GGA-PBEsol run on cubic Nb3Sn, Bi replacing Sn (Bi_Sn), site fraction 1/8 (remark: doubtful) finished: density of states within about 0.4 eV of the Fermi level = 1.002 states/eV per atom
RPBE run on ZrSi2 in Fddd, (001) surface, 8.9 Å film finished: density of states within about 0.2 eV of the Fermi level = 0.558 states/eV per atom
GGA-PBE run on NiAgAl3 in P3m1, No. 156 finished: density = 5.199 g/cm³, mean distance to the nearest neighbour = 2.488 Å, mean distance from Ag to its 11 nearest neighbours = 2.730 Å, mean distance from Ni to its 11 nearest neighbours = 2.648 Å
GGA-PBEsol run on InCo3BiS2 in R-3m, Ge substituting for Bi, 1 in 4 finished: substitution energy = -0.49 eV
GGA-PBE run on CdHgS2 in R3m, (11-20) surface, 10.5 Å film finished: mean distance to the nearest neighbour = 2.526 Å, distance between the film's outermost nuclei = 8.783 Å, shortest distance between two atoms = 2.476 Å
r²SCAN run on CdZnSeTe in R3m, No. 160, (11-20) surface plane, 12.7 Å thick layer finished: electron affinity = 3.99 eV
RPBE run on Hf3TiNb2N6 in C2/m (remark: doubtful: it includes the strain energy of another functional's geometry) finished: formation energy = -1.48 eV per atom
GGA-PBE run on Ru2PSb in Pmn21, No. 31, (010) surface plane, 19.4 Å thick layer finished: density of states within about 0.2 eV of the Fermi level = 0.703 states/eV per atom
MACE-MPA-0 (machine-learned potential) run on MoSiC2 in P63mc, No. 186 finished: formation energy = 0.13 eV per atom
optB88-vdW run on Ta2AsP in Imm2, No. 44, (010) surface plane, 8.4 Å thick layer finished: work function = 4.91 eV
DFT-LDA run on InGa2As2Sb in P3m1, No. 156, (11-20) surface plane, 4.2 Å thick layer finished: ionization energy = 5.14 eV
GGA-PBEsol run on Ti4S4TeSe3, sheet finished: mean distance to the nearest neighbour = 2.463 Å, height between the outermost atoms = 3.365 Å, lattice constant a = 6.758 Å, mean distance from Se to its 3 nearest neighbours = 2.583 Å, mean distance from Te to its 3 nearest neighbours = 2.799 Å
GGA-PBEsol run on Bi-I finished: volume = 34.4 Å³ per atom; vs lab value: volume 35.38 Å³/atom (diffraction)
PBE0@PBE run on Mg2CdZnO4 in P3m1, No. 156 finished: theoretical smallest direct gap = 3.231 eV
HSE run on GaAl3Sb4 in R3m, No. 160, (11-20) surface plane, 8.7 Å thick layer finished: electron affinity = 3.94 eV
revPBE+U run on SnPbZrTiO6 in R3m, No. 160 finished: electron effective mass = 1.52 electron masses
GGA-PBE run on hcp Ni finished: density of states within about 0.2 eV of the Fermi level = 2.068 states/eV per atom, mean Fermi velocity = 2.070 10⁵ m/s, spin polarisation near the Fermi level = -83.64 %, largest spin moment on one atom = 0.624 μB; vs lab value: Ni (Fm-3m): ordered moment 0.6 μB (for Ni, reduced to saturation at 0 K)
GGA-PBE run on Ta2MoSiN2 in Amm2 finished: density of states within about 0.4 eV of the Fermi level = 0.367 states/eV per atom
GGA-PBEsol run on HfSiC2 in P1, No. 1, B replacing C (B_C) (site 6 of 8), site fraction 1/16 finished: lattice constant a = 3.310 Å, lattice constant b = 5.720 Å, lattice constant c = 10.98 Å, mean distance from the doped site to its 4 nearest neighbours = 2.189 Å, change in volume per atom = -1.199 %
HSE06@PBE run on Hf4Se3S5 in Cm, No. 8, sheet, number of layers: 2 finished: theoretical band gap = 1.60 eV
DFT-LDA run on PbWS4 in I41/a, No. 88, (001) surface plane, 7.8 Å thick layer finished: electron affinity = 5.22 eV
GGA-PBEsol run on Mg2Si in Fm-3m, No. 225, neutral Si antisite on the Mg site (Si_Mg), 24-atom host supercell finished: largest spin moment on one atom = 0.000 μB
GGA-PBE run on LiGaSe2, (11-20) film, ~8 Å thick, indexed on the ordered crystal's axes finished: ionization energy = 5.75 eV
PBE0@PBE run on AlCl3 in C2/m, No. 12, sheet, number of layers: 5 finished: electron affinity = 1.75 eV